First-principles data

* RuRh (space group P3m1), cell parameters taken from RhCu: DFT-r2SCAN resistivity times mean free path, ρλ (in the basal plane) 4.122 10⁻¹⁶ Ω m², resistivity times mean free path, ρλ (along c) 7.095 10⁻¹⁶ Ω m²
* zinc-blende ZnS (space group F-43m): WC calculated smallest direct gap 2.065 eV; vs experimental value: band gap = 3.6 eV (sphalerite, at Γ)
* ordered CdS0.5Te0.5 (space group P-4m2): DFT-PBEsol bulk modulus 50 GPa
* KF (space group Fm-3m), (001) plane strained biaxially by +2%: DFT-PBEsol density 2.498 g/cm³, mean distance to the nearest neighbour 2.634 Å, shortest distance from K to its first shell of neighbours 2.634 Å, longest distance from K to its first shell of neighbours 2.708 Å, strain normal to the (001) plane -0.798 %; vs experimental value: unstrained KF (cubic, Fm-3m): density = 2.48 g/cm³ (298 K)
* zinc-blende CdTe (space group F-43m), (001) plane strained biaxially by +1.5%: revPBE+D3(BJ) volume 34 Å³ per atom; vs experimental value: unstrained CdTe (F-43m): volume = 34.01 Å³/atom (diffraction)
* BeCdSSe (space group P3m1), -1.2% biaxial strain in the (0001) plane: DFT-PBEsol volume 20 Å³ per atom
* AlTi3Ge (space group Pm-3m): PET-MAD-S 1.6 (machine-learned potential) bulk modulus 93 GPa
* AlB2-type ZrB2 (space group P6/mmm): DFT-PBEsol bulk modulus 251 GPa; vs experimental value: bulk modulus = 218 GPa
* zinc-blende GaP (space group F-43m), (001) plane strained biaxially by +1.6%: DFT-PBE electron effective mass 0.33 electron masses; vs experimental value: GaP (F-43m): electron mass = 0.25 m_e (n-type, cyclotron mass, B along [100], pulsed-field cyclotron resonance)
* B3 AlAs, +3% strain applied along the [001] axis: SevenNet-0 (machine-learned potential) lowest optical phonon at the zone centre (negative if imaginary) 280.9 cm⁻¹
* tetragonal PbTiO3 (space group P4mm), -3% biaxial strain in the (001) plane: DFT-PBEsol bulk modulus 82 GPa; vs experimental value: unstrained PbTiO3 (P4mm): bulk modulus = 81.56 GPa
* rock-salt KCl: r²SCAN+D3(BJ) volume 30 Å³ per atom; vs experimental value: volume = 31.15 Å³/atom (diffraction)
* rock-salt TiN (space group Fm-3m): DFT-PBEsol volume 9 Å³ per atom; vs experimental value: volume = 9.51 Å³/atom (diffraction)
* rock-salt LiF: DFT-PBE shear modulus (Hill average) 46.77 GPa, Young's modulus (Hill average) 113.9 GPa, elastic constant C11 110.0 GPa, elastic constant C12 46.06 GPa, elastic constant C44 60.39 GPa; vs experimental value: shear modulus = 48.9 GPa (298 K, Hill average of single-crystal elastic constants, ultrasonic), Young's modulus = 110 GPa, C11 = 112 GPa (293 K), C12 = 46.32 GPa (single crystal, 298 K), C44 = 63.5 GPa (293 K)
* fluorite CaF2, at 5 GPa: RPBE hole mass (harmonic mean over directions) 2.052 m_e
* B2 PdCu: DFT-r2SCAN volume 13 Å³ per atom; vs experimental value: volume = 13.34 Å³/atom (diffraction)